With LDA, we obtain for the Cs-Rb-Au-Bi compound CsRbAuBi in Ama2, #40 (using the CsKAuBi cell parameters) a calculated band gap of 1.00 eV.

With HSE06, we obtain for the cadmium mercury zinc telluride CdHgZn4Te6 in P3m1, #156 a formation energy of -0.54 eV/atom.

Calculations on perovskite LaLuO3 (-2% uniaxial deformation along [100]) with HSEsol yield a calculated band gap of 6.20 eV. In the lab, unstrained LaLuO3 (perovskite, Pnma) shows an optical gap of 5.6 eV.

With r²SCAN, we obtain for the strontium scandium silver sulfide SrScAgS3 in Cmcm, #63 (using the SrScAgSe3 cell parameters) a lowest optical phonon at the zone centre (negative if imaginary) of -85.15 cm⁻¹, a mean electronic relative permittivity of 6.233 and a long-wavelength refractive index (mean over directions) of 2.497.

With r²SCAN, we obtain for Li4Be4AsP3 in Imm2 a hole mass (harmonic mean over directions) of 0.414 m_e.

Calculations on Ti4ZrS5Se5 in P3m1, #156 with HSE06 (remark: doubtful: it includes the strain energy of another functional's geometry) yield a formation energy of -1.41 eV/atom.

With LDA (VWN), we obtain for CaRh3SiGe in P-6m2, #187 a calculated band gap of 0.00 eV.

Calculations on ZrTi2SSe5 in Cm, #8 with TM (remark: doubtful: it includes the strain energy of another functional's geometry) yield a formation energy of -1.28 eV/atom.

Calculations on the potassium lead titanium telluride K2PbTiTe4 in P2/m, #10 with PBEsol yield a shear modulus (Hill average) of 17.26 GPa, a Young's modulus (Hill average) of 43.32 GPa, a Poisson's ratio (Hill average) of 0.255, a longitudinal speed of sound in a polycrystal of 3.142 km/s, a transverse speed of sound in a polycrystal of 1.802 km/s and an elastic Debye temperature of 185.9 K.

With AM05, we obtain for the W-Ru-Ni compound W2RuNi in Pmm2, #25 (+2% uniaxial deformation along [001]) a mean Fermi velocity of 3.446 10⁵ m/s, an energy relative to the unstrained cell of 5.602 meV/atom and a uniaxial stress, positive in tension of 6.672 GPa.

Calculations on CdHgZn2Te3Se in Cm, #8 with PBEsol yield a volume of 29.6 Å³/atom.

Calculations on the lithium tin fluoride Li2SnF6 in P-31m, #162 with AM05 (remark: doubtful: it includes the strain energy of another functional's geometry) yield a formation energy of -2.71 eV/atom.

Calculations on the Hf-V-Al compound HfV2Al4 in I4/mmm, #139 with HSE03+SOC yield a calculated band gap of 0.00 eV.

With r²SCAN, we obtain for the potassium lithium titanium selenide K2Li2TiSe4 in C222, #21 (shear strain of +2.25% between the [100] and [001] directions) (remark: without LO-TO splitting) a highest zone-center phonon of 449 cm-1.

With r2SCAN+SOC, we obtain for Sc4As3S in Cmmm, #65 ((001) plane strained biaxially by +2%) a density of states within about 0.2 eV of the Fermi level of 0.242 states/eV per atom, an energy relative to the unstrained cell of 9.532 meV/atom and a mean in-plane stress, positive in tension of 3.700 GPa.

With r²SCAN, we obtain for Y3Sb2S in P-3m1, #164 a volume of 26.9 Å³/atom.

Calculations on TlHF2 in R-3m with r²SCAN yield a formation energy of -1.80 eV/atom.

With r²SCAN, we obtain for the nickel boride NiB in Pnma, #62 (remark: without LO-TO splitting) a highest zone-center phonon of 792 cm-1.

Calculations on the Ag-Cu compound Ag2Cu in P63/mmc, #194 with r²SCAN yield a resistivity times mean free path, ρλ (along c) of 8.832 10⁻¹⁶ Ω m².

With HISS, we obtain for Pb3Sn2Se4Te in R3m, #160 a hole mass (harmonic mean over directions) of 0.128 m_e.

With vdW-DF3-opt1, we obtain for W4Si3Ge5 in Imm2 a formation energy of -0.08 eV/atom.

With r²SCAN, we obtain for ZrSiO4 in I41/amd (+1% biaxial strain in the (110) plane) (remark: without LO-TO splitting) a highest zone-center phonon of 999 cm-1. As measured, unstrained ZrSiO4 (zircon, tetragonal, I41/amd) has a highest zone-centre phonon of 1008 cm⁻¹ (Raman spectroscopy).

Calculations on the Sc-Ni-Cd compound ScNi4Cd in F-43m, #216 with PBEsol yield a density of states within about 0.2 eV of the Fermi level of 0.718 states/eV per atom, a Drude plasma energy (mean over directions) of 3.721 eV and a resistivity times mean free path, ρλ (mean over directions) of 12.19 10⁻¹⁶ Ω m².

With PBEsol, we obtain for ordered Mg0.75Zn0.25Te in P-43m, #215 a formation energy of -0.70 eV/atom.

With PBEsol, we obtain for BaNiPF in P4/nmm, #129 a formation energy of -1.97 eV/atom.

Calculations on MoFe2AlN in P4/mmm with r2SCAN+SOC yield a density of states within about 0.2 eV of the Fermi level of 0.433 states/eV per atom, a largest spin moment on one atom of 2.276 μB and a largest orbital moment on one atom, in size of 0.048 μB.

Calculations on the Rh-Pt-Sn compound RhPt2Sn2 in P-3m1, #164 (using the RhPt2Ga2 cell parameters) with HSE06 yield a lowest optical phonon at the zone centre (negative if imaginary) of 90.57 cm⁻¹.

Calculations on CuSiO3 in Pmma, #51 (under uniaxial strain of +3% in the [010] direction, other dimensions fixed) with r2SCAN+rVV10 (remark: not the ground state) yield a magnetic moment of 0.20 μB/atom.

Calculations on InGa3N2As2 in P3m1, #156 with PBEsol yield a formation energy of 0.00 eV/atom.

Calculations on the Hf-Zr-Ag compound HfZr4Ag in P4/mmm, #123 with PBEsol yield a calculated band gap of 0.00 eV.

With r2SCAN+D3(BJ), we obtain for Hf2Zr2S3Se5 in P3m1, #156 ((0001) plane strained biaxially by -1.5%) a strain normal to the (0001) plane of 0.653 %.

Calculations on BaSrGa in F-43m with AM05 yield a lowest optical phonon at the zone centre (negative if imaginary) of 90.64 cm⁻¹.